Simulation summary

DFT (r2SCAN) run on Ba2Sr3Pd (Immm, No. 71) finished: volume = 51.1 Å³ per atom
DFT (PBEsol) run on AuCuGa (P3m1, No. 156) finished: elastic constant C44 = 7.41 GPa, Drude plasma energy (mean over directions) = 7.278 eV, Drude plasma energy (in the basal plane) = 7.696 eV, Drude plasma energy (along c) = 6.358 eV, resistivity times mean free path, ρλ (mean over directions) = 9.836 10⁻¹⁶ Ω m², resistivity times mean free path, ρλ (in the basal plane) = 9.429 10⁻¹⁶ Ω m²
DFT (LDA) run on BeZn3S4 (P-4m2) finished: mean electronic relative permittivity = 5.933, long-wavelength refractive index (mean over directions) = 2.436, birefringence (extraordinary less ordinary index) = 0.014
DFT (LDA) run on Ti4MoWAl6 (C2/m, No. 12) (remark: doubtful: it includes the strain energy of another functional's geometry) finished: formation energy = -0.32 eV per atom
WC run on RhNiMg2 (P4/mmm) finished: density of states within about 0.4 eV of the Fermi level = 0.518 states/eV per atom
DFT (PBEsol) run on MgCd5ZnTe7 (R3m, No. 160) (remark: doubtful) finished: mean electronic relative permittivity = 8.447, long-wavelength refractive index (mean over directions) = 2.906
DD-RSH-CAM run on NaAlI4 (I-4, No. 82) finished: calculated band gap = 6.41 eV
DFT (PBEsol) run on La2Sn2Te (R-3m, No. 166) finished: density of states within about 0.2 eV of the Fermi level = 0.432 states/eV per atom, Drude plasma energy (mean over directions) = 3.508 eV, Drude plasma energy (in the basal plane) = 4.056 eV, Drude plasma energy (along c) = 2.005 eV, resistivity times mean free path, ρλ (mean over directions) = 24.25 10⁻¹⁶ Ω m², resistivity times mean free path, ρλ (in the basal plane) = 18.42 10⁻¹⁶ Ω m²
MACE-MPA-0 (machine-learned potential) run on Zr6Ga2FeN3 (C2/m) (remark: without LO-TO splitting) finished: highest zone-center phonon frequency = 379 cm⁻¹
DFT (PBEsol) run on Ba2Y2O5 (Ima2, No. 46) finished: mean electron effective mass = 0.50 electron masses
PET-MAD-S 1.6 (machine-learned potential) run on AlZr2Ti (P4/mmm, No. 123) finished: formation energy = -0.19 eV per atom
DFT (r2SCAN) run on Al5AsSb4 (R3m), at 0.5 GPa finished: lowest optical phonon at the zone centre (negative if imaginary) = 40.60 cm⁻¹, mean lattice thermal conductivity at 300 K = 37.31 W/(m K), lattice thermal conductivity across the c axis at 300 K = 41.81 W/(m K), mean lattice thermal conductivity at 300 K with a single isotope of each element = 38.23 W/(m K)
SOGGA run on Pb2AlNbO6 (Fm-3m, No. 225) finished: hole mass (harmonic mean over directions) = 0.411 m_e, shear modulus (Hill average) = 97.09 GPa, Young's modulus (Hill average) = 248.5 GPa, elastic constant C11 = 298.1 GPa, elastic constant C12 = 132.7 GPa
mTASK run on MgRhCu2 (I-4m2, No. 119), at the lattice parameters of MgAgCu2 finished: density of states within about 0.2 eV of the Fermi level = 0.489 states/eV per atom, mean Fermi velocity = 5.121 10⁵ m/s
DFT (r2SCAN) run on CdHgZn2Te4 (R3m, No. 160) finished: volume = 31.9 Å³ per atom
DFT (PBEsol) run on BaHfAs2O8 (C2/m), on the lattice of BaHfP2O8 (remark: without LO-TO splitting) finished: highest zone-center phonon frequency = 955 cm⁻¹
DFT (r2SCAN) run on Ga4BP5 (I-4m2, No. 119) finished: mean electron effective mass = 0.36 electron masses
DFT (PBEsol) run on Ba2Ni2In (R-3m, No. 166), pressure: 1 GPa (remark: without LO-TO splitting) finished: highest zone-center phonon frequency = 227 cm⁻¹
rMS-RPBEl run on Heusler YCu2In (Fm-3m, No. 225) finished: volume = 18.1 Å³ per atom [expt.: volume 17.98 Å³/atom (diffraction)]
hybrid DFT (HSE06) run on SrPtTeO6 (P312, No. 149), (0001) plane strained biaxially by -3% finished: calculated smallest direct gap = 4.486 eV
OFR2 run on Ta3Ir5 (Amm2, No. 38), pressure: 12 GPa finished: volume = 14.7 Å³ per atom
DFT (LDA) run on θ-Ni2Si (P63/mmc, No. 194) finished: formation energy = -0.60 eV per atom [expt.: Ni2Si (Pnma): formation enthalpy -139 kJ/mol]
rMS-RPBEl run on A15 Mo3Ge finished: volume = 15.0 Å³ per atom
PET-OMAD-S (machine-learned potential) run on Mg3ZnSeTe3 (Cm, No. 8), (100) plane strained biaxially by +0.75% finished: volume = 30.4 Å³ per atom